Calculated properties

PBEsol run on InSrGe in Pnma finished: V/N = 26 Å3/atom
PBEsol run on NiSr2TeO6 in I4/m (remark: not the ground state) finished: V/N = 12 Å3/atom [observed: NiSr2TeO6 (C2/m): volume = 12.33 Å³/atom (diffraction)]
PET-MAD-S 1.6 (machine-learned potential) run on PbSi3 in P3m1 finished: softest optical mode frequency at q = 0 (negative if unstable) = 69.10 1/cm
PBE run on Ga3Te4 in Fd-3m finished: density of electronic states g(E) within roughly 0.4 eV on either side of the Fermi level = 0.325 states/eV per atom
r2SCAN run on zinc-blende SiGe in F-43m finished: V/N = 21 Å3/atom
BLYP run on YNaAsBr in R3m finished: V/N = 29 Å3/atom
PBEsol run on ordered GeS0.5Se0.5 in R-3m finished: unit cell dimension a = 3.852 angstrom, length of lattice vector c = 18.84 angstrom, ρ_calc = 5.273 g/cm³, average nearest-neighbor distance = 2.703 angstrom
PBEsol run on manganese telluride in P6_3/mmc, under biaxial strain of +2.4% in the (0001) plane finished: Fermi-surface average of vF = 3.248 10⁵ m/s, maximum local spin moment = 3.660 μ_B, E_strain = 4.308 meV per atom, mean in-plane stress (negative in compression) = 1.640 GPa [observed: MnTe (P63/mmc): ordered moment = 4.62 μB (for Mn, at 2 K, by neutron diffraction, on a single crystal)]
LDA run on TiZr2Se6, nanosheet finished: calculated electronic band gap = 0.0 eV
MACE-MPA-0 (machine-learned potential) run on Cu2Ni in Fm-3m finished: heat of formation = 0.5 eV/atom
SevenNet-l3i5 (machine-learned potential) run on wurtzite silicon carbide, uniaxial [11-20] strain of -1.5%, laterally clamped finished: softest optical mode frequency at q = 0 (negative if unstable) = 234.5 1/cm
PBE run on ordered Sn0.5Ge0.5O2 in I-4, constrained to the SnSiO4 lattice finished: electron band mass = 0.51 m_0
PET-OMat-S (machine-learned potential) run on In8N5P3 in P3m1 finished: V/N = 20 Å3/atom
PBEsol run on CuZnAsF in P3m1, at 6 GPa finished: unit cell dimension a = 3.778 angstrom, length of lattice vector c = 5.008 angstrom, ρ_calc = 5.979 g/cm³, average nearest-neighbor distance = 2.196 angstrom, average distance from the Cu site to its 5 nearest neighbors = 2.358 angstrom
rSCAN run on ordered Ta0.5Nb0.5C in P-6m2 finished: density of electronic states g(E) within roughly 0.2 eV on either side of the Fermi level = 0.421 states/eV per atom
TPSS run on VTaLi2O6 in R3, constrained to the Li2TaNbO6 lattice finished: calculated minimum vertical band gap = 2.675 eV
LAK run on B2 CoGa in Pm-3m finished: V/N = 12 Å3/atom [observed: volume = 11.98 Å³/atom (diffraction)]
PET-OMat-S (machine-learned potential) run on HfCrC2 in P4/mmm (remark: not the ground state) finished: heat of formation = -0.2 eV/atom
PBEsol run on wurtzite magnesium telluride in P6_3mc, under biaxial strain of +2% in the (11-20) plane finished: total (electronic + ionic) dielectric constant = 8 [observed: unstrained MgTe (β, wurtzite, P63mc): static permittivity = 6.1]
PBEsol run on bcc Fe in Im-3m finished: unit cell dimension a = 2.788 angstrom, ρ_calc = 8.558 g/cm³, average nearest-neighbor distance = 2.415 angstrom [observed: a = 2.866 Å (bcc, 293 K, high-purity iron), density = 7.88 g/cm³ (α (bcc), 293 K)]
PBE run on Ni2IrRuSi8 in P4/mmm finished: ρ_calc = 6.115 g/cm³, average nearest-neighbor distance = 2.384 angstrom, unit cell dimension a = 5.551 angstrom, length of lattice vector c = 5.599 angstrom, average distance from the Ir site to its 8 nearest neighbors = 2.467 angstrom
PET-MAD-S 1.6 (machine-learned potential) run on In4Al4P4Sb3As in R3m, +1% biaxial strain in the (0001) plane finished: V/N = 27 Å3/atom
GFN1-xTB (tight binding) run on In3GaN4 in Cm, -1.2% biaxial strain in the (100) plane finished: V/N = 16 Å3/atom
mBJ run on Mg2SeSO8 in Amm2 finished: electron band mass = 0.91 m_0
vdW-DF run on AlB6As7 in Fmm2 finished: calculated electronic band gap = 0.0 eV
optB88-vdW run on cubic LaTiO3 in Pm-3m, -2.4% biaxial strain in the (001) plane finished: density of electronic states g(E) within roughly 0.2 eV on either side of the Fermi level = 0.408 states/eV per atom, mean in-plane stress (negative in compression) = -9.631 GPa
r2SCAN run on VHf3C2N2 in R3m finished: density of electronic states g(E) within roughly 0.2 eV on either side of the Fermi level = 0.334 states/eV per atom
r2SCAN run on RhLaGe3 in I4mm, biaxially strained by +2.4% in the (110) plane, cell otherwise fixed finished: density of electronic states g(E) within roughly 0.2 eV on either side of the Fermi level = 0.309 states/eV per atom, E_strain = 16.16 meV per atom, mean in-plane stress (negative in compression) = 5.129 GPa
PBEsol run on Zn2PI in R3m, under 1 GPa pressure (remark: without LO-TO splitting) finished: maximum zone-center phonon frequency (no LO-TO splitting) = 356 1/cm
PBE run on C49 zirconium disilicide, under biaxial strain of +2.4% in the (001) plane finished: maximum first-shell bond length around zirconium = 3.066 angstrom, strain along the (001) plane normal = -1.251 %
PET-OMat-S+D3(BJ) (machine-learned potential) run on ordered GaSe0.75S0.25 in Cm finished: heat of formation = -0.6 eV/atom
r2SCAN+rVV10 run on In2YN3 in P-3m1 finished: elastic stiffness constant C33 = 335.2 GPa, elastic stiffness constant C44 = 86.89 GPa, Poisson's ratio (Voigt–Reuss–Hill average) = 0.267, isotropic aggregate VP = 6.447 km/s, speed of sound (shear waves, polycrystal) = 3.637 km/s, elastic-constant Debye temperature TD = 510.1 K